Ca5Pb2VBr16 in Cm, monoclinic / HSEsol / formation energy -1.82 eV per atom
1T-zirconium ditelluride / r2SCAN+rVV10 / formation energy -1.05 eV per atom [lab value: formation enthalpy -294.1 kJ/mol (powder, 298.15 K, fluorine combustion calorimetry)]
Pd5Pt4 in I4/mmm, tetragonal / r²SCAN / formation energy 0.01 eV per atom
Sr3B2N4 in Pm-3m, cubic / r²SCAN / formation energy -1.28 eV per atom